First-principles data

With PET-OMAD-S (machine-learned potential), we obtain for Pt3Pb2TeS in R3m, No. 160 (uniaxial [0001] strain of -1%) (remark: doubtful: it relaxed to a cell whose proportions differ from the given one's by over 8%) an atomic volume of 21.9 Å^3/atom.
With PBEsol, we obtain for In2PAs in Pmm2, No. 25 (+3% biaxial strain parallel to (001)) an atomic volume of 27.4 Å^3/atom.
Calculations on WVO4 in Pmma (no spin) with PBE yield an atomic volume of 16.9 Å^3/atom.
Calculations on Fe3Pt2Co3 in P-4m2 (-0.5% biaxial strain in the (001) plane) with PET-OMat-S (machine-learned potential) yield an atomic volume of 12.5 Å^3/atom.
With PBE, we obtain for GeSi7 in P-43m, No. 215 an atomic volume of 20.8 Å^3/atom.
With PBEsol, we obtain for Ge7Si in P3m1, No. 156 an atomic volume of 22.4 Å^3/atom.
With GFN1-xTB (tight binding), we obtain for Si5C3 in Cm, No. 8 (-2.4% biaxial strain parallel to (001)) an atomic volume of 13.3 Å^3/atom.
Calculations on SrCrI6O18 in R3, No. 146 with PBE+U yield an atomic volume of 15.8 Å^3/atom.
Calculations on Sr2HfPbO6 in P4/mmm, No. 123 with MACE-MPA-0 (machine-learned potential) yield an atomic volume of 14.9 Å^3/atom.
With EAM (force field), we obtain for CoNi2Cu3 in Pmmm, No. 47 an atomic volume of 11.4 Å^3/atom.
Experiment gives ZnGeP2 (I-42d) a volume of 20.05 Å³/atom (diffraction). With PBE, we obtain for chalcopyrite ZnGeP2 in I-42d, No. 122 an atomic volume of 20.6 Å^3/atom.
In experiments on CoAs (Cmcm), the volume is 13.43 Å³/atom (diffraction). Calculations on CoAs in P63/mmc, No. 194 with MACE-MPA-0 (machine-learned potential) yield an atomic volume of 13.9 Å^3/atom.
With PBEsol, we obtain for HfZrO4 in I-4m2, No. 119 an atomic volume of 14.0 Å^3/atom.
When TiO2 (P42/mnm) is measured, the volume is 10.39 Å³/atom (300 K, diffraction). Calculations on TiO2(B) in C2/m, No. 12 with MACE-MPA-0 (machine-learned potential) yield an atomic volume of 12.3 Å^3/atom.
Measurements on unstrained SnO2 (P42/mnm) find a volume of 11.92 Å³/atom (diffraction). With rigid-ion Morse (force field), we obtain for cassiterite (SnO2) (uniaxial [001] strain of -1.5%) an atomic volume of 11.9 Å^3/atom.
Calculations on GaAl2AsSb2 in Imm2, No. 44 with PET-OMAD-S+D3(BJ) (machine-learned potential) yield an atomic volume of 26.0 Å^3/atom.